{"compound": "ordered ScTe₀.₅Se₀.₅", "space_group": "P6̄m2", "method": "WC", "density of states within about 0.2 eV of the Fermi level [states/eV per atom]": 0.708, "mean Fermi velocity [10⁵ m/s]": 2.889}
{"compound": "ZnS (zinc monosulfide)", "space_group": "Cm", "method": "r²SCAN", "volume [Å³/atom]": 19.5, "experimental value": "ZnS (16-layer polytype, P63mc): volume = 19.78 Å³/atom (diffraction)"}
{"compound": "MAX-phase V₂GaC", "system": "substitutional selenium on the carbon site (Se_C), 1 in 8", "method": "r²SCAN", "density of states within about 0.4 eV of the Fermi level [states/eV per atom]": 0.645}
{"compound": "C6 Ga1 In3 Tl4", "space_group": "Pm", "method": "PET-MAD-S 1.6 (machine-learned potential)", "bulk modulus [GPa]": 82}
{"compound": "Cu2Al5", "space_group": "I4/mmm", "system": "(110) surface, 9.9 Å film", "method": "GAM", "remark": "doubtful: it includes the strain energy of another functional's geometry", "surface energy [J/m2]": 1.83}
{"compound": "At2 F1 La1", "space_group": "R3m", "system": "atomically thin sheet, 3 layers", "method": "HSE06+D3", "calculated band gap [eV]": 3.11}
{"compound": "CdGeN₂ (cadmium germanium nitride)", "space_group": "I4̄2d", "system": "substitutional silver on the cadmium site (Ag_Cd), 6.25% Ag", "method": "r²SCAN", "lattice constant a [Å]": 4.928, "lattice constant c [Å]": 8.588, "mean distance from the doped site to its 4 nearest neighbours [Å]": 2.272, "change in volume per atom [%]": -0.120}
{"compound": "Al1 Nb14 Ti1", "space_group": "P4/mmm", "system": "neutral vacancy on the niobium sublattice (V_Nb) (site 1 of 5), 32-atom cell", "method": "r²SCAN", "mean outward shift of the defect site's first shell of neighbours [Å]": -0.109, "largest shift of a host atom [Å]": 0.166}
{"compound": "Mo2 S8 Sn1 W1", "space_group": "P3m1", "system": "neutral vacancy on the molybdenum sublattice (V_Mo) (site 2 of 2), 36-atom cell, from the pure elements", "method": "OFR2", "remark": "doubtful: it includes the strain energy of another functional's geometry", "formation energy [eV]": 5.46}
{"compound": "In2 Se5", "space_group": "I4/m", "method": "GGA-PBEsol", "formation energy [eV/atom]": -0.33}
{"compound": "MgTiFe4", "space_group": "F-43m", "system": "neutral Ti vacancy, 24-atom cell, from the pure elements", "method": "GGA-PBEsol", "remark": "doubtful", "formation energy [eV]": 4.32}
{"compound": "TiNi3Ge2", "space_group": "P63/mmc", "system": "Mn substituting for Ti, 1 in 6", "method": "HISS", "density of states within about 0.4 eV of the Fermi level [states/eV per atom]": 0.265, "spin polarisation near the Fermi level [%]": 15.11, "net spin moment of the cell [μB]": 16.84, "largest spin moment on one atom [μB]": 4.375}
{"compound": "Pb4 S5 Sn1", "space_group": "C2/m", "system": "neutral copper in an interstitial position (Cuᵢ), 30-atom cell", "method": "LAK", "calculated widest gap near the Fermi level [eV]": 0.690, "calculated gap between filled and empty levels [eV]": 0.000, "experimental value": "undoped Pb0.8Sn0.2S (alloy, Pnma): band gap = 1.22 eV (295 K, diffuse reflectance)"}
{"compound": "B1 P2 Ti6", "space_group": "P6̄2m", "system": "neutral hydrogen in an interstitial position (Hᵢ), 27-atom cell", "method": "r²SCAN", "largest shift of a host atom [Å]": 0.080}
{"compound": "O1 Rb1 Tl1(010) slab", "space_group": "C2/m", "system": "11.0 Å film", "method": "WC", "ionization energy [eV]": 2.80}
{"compound": "Cr2TiO4", "space_group": "Fddd", "system": "neutral Cr-on-Ti antisite, 28-atom cell", "method": "HISS", "calculated widest gap near the Fermi level [eV]": 3.527, "calculated gap between filled and empty levels [eV]": 3.527, "net spin moment of the cell [μB]": 2, "largest spin moment on one atom [μB]": 3.216}
{"compound": "B2 Pt6 Y1", "space_group": "P3̄1m", "system": "substitutional chlorine on the boron site (Cl_B), 1 in 6", "method": "r²SCAN", "lattice constant a [Å]": 5.552, "lattice constant c [Å]": 5.490, "mean distance from the doped site to its 6 nearest neighbours [Å]": 3.003, "change in volume per atom [%]": -0.472}
{"compound": "Al8 C3 N4", "space_group": "R3̄m", "method": "v2-sregTM", "density of states within about 0.4 eV of the Fermi level [states/eV per atom]": 0.087}
{"compound": "B2 Ca1 H8", "space_group": "P4₂/m", "system": "substitutional strontium on the calcium site (Sr_Ca), 1 in 4", "method": "RS-DDH", "calculated widest gap near the Fermi level [eV]": 8.035, "calculated gap between filled and empty levels [eV]": 8.035}
{"compound": "ST12 germanium(100) slab", "system": "8.9 Å film, hydrogen-capped", "method": "LAK", "calculated smallest direct gap [eV]": 1.655}
{"compound": "Co1 Ni1 Zn2(110) slab", "space_group": "Fm3̄m", "system": "4.0 Å film", "method": "PBEsol+DMFT", "largest lasting moment of a d shell in the paramagnet [μB]": 0.903, "largest instantaneous moment of a d shell [μB]": 1.503, "mass enhancement of the quasiparticles": 2.899}
{"compound": "Hf₂Si (dihafnium silicide)", "space_group": "I4/mcm", "system": "substitutional lead on the silicon site (Pb_Si), 1 in 8", "method": "PET-OMat-S (machine-learned potential)", "substitution energy [eV]": 2.78}
{"compound": "Hg2SnSiP4", "space_group": "I-4", "system": "Te substituting for P, 1 in 16", "method": "r²SCAN", "remark": "doubtful", "substitution energy [eV]": 0.95}
{"compound": "O12 V6 W1", "space_group": "R3̄", "system": "neutral native oxygen interstitial (Oᵢ), 38-atom cell", "method": "HISS", "net spin moment of the cell [μB]": 22, "largest spin moment on one atom [μB]": 1.670}